First-principles data

With HSE06, we obtain for Al replacing Ga (14-fold site) in YRuGa3 (Pm-3m) (site fraction 1/18) an electronic DOS in a window of about ±0.4 eV centered on the Fermi energy of 0.333 states/eV per atom.

Calculations on Pb2SnBr6 (C2/m) with evGW0@r2SCAN yield a calculated Eg of 3.10 eV.

With r2SCAN, we obtain for the (11-20) surface plane of In4GaAs5 (R3m) (8.5 Å slab) a specific surface energy of 0.55 J/m^2.

With r2SCAN, we obtain for N replacing O (site 1 of 3) in iron(II) selenate (FeSeO4) (Pmn2_1) (doped with 12.5% nitrogen) (remark: not the ground state) an a-axis length of 5.957 Å, a unit-cell parameter b of 5.042 Å, a unit cell dimension c of 4.726 Å, a mean distance between the dopant and the closest atom of 1.641 Å and a ΔV/V (per-atom volumes) of -1.334 %.

Calculations on the (100) surface plane of Ca2MgPd2 (Immm) (6.5 Å slab) with mBEEF yield an electronic DOS in a window of about ±0.2 eV centered on the Fermi energy of 0.440 states/eV per atom.

Calculations on Na replacing Ca in calcium thiosilicate (Ca2SiS4) (Fddd) (site fraction 1/8) with HSE06 yield a calculated widest gap in the density of states around EF of 2.967 eV, a calculated HOMO-LUMO energy gap ΔEHL of 0.792 eV and a maximum spin magnetic moment on a single atom of 0.277 Bohr magnetons.

Calculations on a neutral Se monovacancy (site 2 of 3) in W3MoSe3Te5 (Cm) (relative to the pure elements, supercell of 24 atoms) with optB86b-vdW (remark: doubtful: it includes the strain energy of another functional's geometry) yield a formation energy E_f of 3.31 eV.

Calculations on Na replacing Sr in SrCa7 (Fm-3m) (site fraction 1/4) with r2SCAN+SOC yield an energy of substitution of 0.17 eV.

With r2SCAN, we obtain for Hf2PdAu3 (P4mm) an electronic DOS in a window of about ±0.4 eV centered on the Fermi energy of 0.275 states/eV per atom.

With HSEsol, we obtain for the (100) surface of HfIrGe (Pnma) (9.7 Å film) an electronic DOS in a window of about ±0.2 eV centered on the Fermi energy of 0.215 states/eV per atom.

Calculations on Zn replacing Ga (site 3 of 3) in InGa5As6 (P-4m2) (site fraction 1/20) with r2SCAN yield an a-axis length of 4.046 Å, a unit cell dimension c of 17.31 Å, a ⟨dNN⟩ (dopant site, 4-fold coordination) of 2.441 Å and a ΔV/V (per-atom volumes) of -0.172 %.

Calculations on Sc4Rh5In (P4/mmm) with HSE12 yield a calculated Eg of 0.00 eV.

Calculations on a neutral Mn monovacancy in CsLiMnTe2 (I-4m2) (45-atom host supercell) with r2SCAN+rVV10 (remark: not the ground state) yield a net spin magnetic moment per cell of 38 Bohr magnetons and a maximum spin magnetic moment on a single atom of 4.518 Bohr magnetons.

With HSE12s, we obtain for the (110) surface plane of TaNb3Ru4 (P4/mmm) (10.7 Å slab) a calculated Eg of 0.00 eV.

With r2SCAN+SOC, we obtain for TaTi3Mo2Pt2 (I4mm) (remark: doubtful: it includes the strain energy of another functional's geometry) a formation energy of -0.61 eV/atom.

With PET-OMat-S (machine-learned potential), we obtain for FeNiCu2 (P4mm) an isotropic shear modulus μ (Hill approximation) of 62.13 GPa, a Hill-averaged Young's modulus of 163.9 GPa, a C11 of 261.2 GPa, a C12 of 63.53 GPa, a C13 of 126.9 GPa and a C33 of 199.1 GPa.

With r2SCAN, we obtain for Cl replacing Se (site 1 of 6) in Cs2ZnP2Se6 (P-1) (site fraction 1/24) (remark: doubtful: it includes the strain energy of another functional's geometry) an energy of substitution of -0.28 eV.

With LDA, we obtain for Na2CdTiO4 (I-4) a calculated lowest direct band-gap energy E_dir of 3.141 eV.

With r2SCAN, we obtain for C substituting for N (next to 1 Al and 2 Si) in SrAlSiN3 (P21) (1 in 24) a net spin magnetic moment per cell of 1 Bohr magnetons and a maximum spin magnetic moment on a single atom of 0.416 Bohr magnetons.

With r2SCAN, we obtain for Cu2GeSeTe2 (Cmc2_1) an a-axis length of 12.44 Å, a unit-cell parameter b of 7.091 Å and a unit cell dimension c of 6.809 Å.

With r2SCAN+D3(BJ), we obtain for the (100) surface plane of BaMg2O3 (Immm) (3.5 Å slab) a calculated lowest direct band-gap energy E_dir of 2.938 eV.

Calculations on the (100) surface of BeGeN2 (Pna21) (7.7 Å film) with r2SCAN yield a calculated Eg of 1.63 eV. Experiment gives bulk BeGeN2 (Pmc21) a band gap of 4.9 eV (powder, diffuse reflectance).

Calculations on the (110) surface plane of TiPdZnAl (F-43m) (8.7 Å slab) with r2SCAN yield a work function Φ of 4.55 eV.

With HSE06, we obtain for the (0001) surface plane of Sc3Zr (P6_3/mmc) (5.1 Å slab) a work function Φ of 3.71 eV.